tetragonal K2LaClF4 [P4/mmm]; r2SCAN+rVV10; rise of pressure for each kelvin at fixed volume and 300 K by r2SCAN: 2.82 MPa/K
orthorhombic boron thiophosphate [I222]; optB86b-vdW; density: 2.19 g/cm³; energy above competing phases: -14 meV/atom [lab value: density 1.98 g/cm³ (α, orthorhombic, experimental, not X-ray)]
chalcopyrite cadmium germanium diarsenide; DFT-r2SCAN; volume: 25 Å³ per atom
rhombohedral PbBi2Po4 [R-3m]; r2SCAN+rVV10; density: 9.50 g/cm³; energy above competing phases: -4 meV/atom; cohesive energy: 2.78 eV/atom
orthorhombic TiRhAs [Pnma]; DFT-r2SCAN; volume: 15 Å³ per atom [lab value: volume 14.88 Å³/atom (diffraction)]
orthorhombic Li3AuSe2 [Ibam]; DFT-HSE06; calculated band gap: 2.9 eV
hexagonal HgMo3Se6 [P-6m2]; r2SCAN+rVV10; net moment: 0.0 μB per atom
monoclinic Bi2CdS3Cl2 [C2/m]; DFT-r2SCAN; net moment: 0.0 μB per atom
CsNd2CuSe4 [Cmcm]; DFT-HSE06 (remark: 4f levels left out); calculated band gap: 1.6 eV
CsNaPdP2 [Cmcm]; r2SCAN+rVV10; calculated band gap: 1.1 eV
monoclinic ScTaS4 [P2]; HSE06, on the structure from r2SCAN+rVV10; electronic permittivity in HSE06: 7.78
defect chalcopyrite mercury gallium sulfide [I-4]; r2SCAN+rVV10; density: 4.96 g/cm³; cohesive energy: 3.41 eV/atom [lab value: density 5.002 g/cm³ (chalcopyrite type, X-ray density)]
MgBeGeSe4 [I-4]; r2SCAN+rVV10; energy of formation: -0.8 eV per atom
I-copper tungsten selenide; derived from a calculation of effective masses (r2SCAN on HSE06+D3's structure, without spin-orbit coupling); mean hole mass within the layers in r2SCAN: 0.84 mₑ
orthorhombic potassium metastannate [Pnma]; DFT-r2SCAN; net moment: 0.0 μB per atom
ThNCl [P4/nmm], temperature: 300; DFT-PBEsol; share of the heat-carrying phonons' scattering that is by four-phonon collisions at 300 K by the Boltzmann equation in PBEsol: 11 %; free path beyond which half of the heat is carried at 300 K by the Boltzmann equation in PBEsol: 15.1 nm
FeAsSe [P21/c], temperature: 300; DFT-r2SCAN; share of the heat-carrying phonons' scattering that is by four-phonon collisions at 300 K by the Boltzmann equation in r2SCAN: 3 %; free path beyond which half of the heat is carried at 300 K by the Boltzmann equation in r2SCAN: 69.6 nm
rhombohedral RbYS2 [R-3m]; DFT-HSE06; calculated least direct gap: 3.99 eV
cubic LiHf2Re [Fm-3m]; anisotropic Eliashberg theory in PBEsol; superconducting temperature by anisotropic Eliashberg theory: 0.6 K
cubic LiRuIn2 [F-43m]; DFT-r2SCAN (remark: the magnetic order is undecided); largest atomic moment: 0.34 μB; magnetisation: 0.00 T; size of the spin polarisation at Fermi level: 0.0 %; lead of parallel spins over the best other order: -1.2 meV per magnetic atom
NaNbN2 [P63/mmc]; r2SCAN+rVV10; volume: 12 Å³ per atom
cubic K3GaBr4 [Pm-3m]; r2SCAN+rVV10; net moment: 0.0 μB per atom
tetragonal SmMo2Si2C [P4/mmm]; PBEsol, fully quasi-harmonic; mean linear thermal expansion at 300 K in the full quasi-harmonic approximation by PBEsol: 7.8 10⁻⁶/K
rhombohedral Hf2Re3Co [R-3m]; DFT-r2SCAN; density: 16.53 g/cm³; cohesive energy: 7.06 eV/atom; states at Fermi level: 0.692 per eV per atom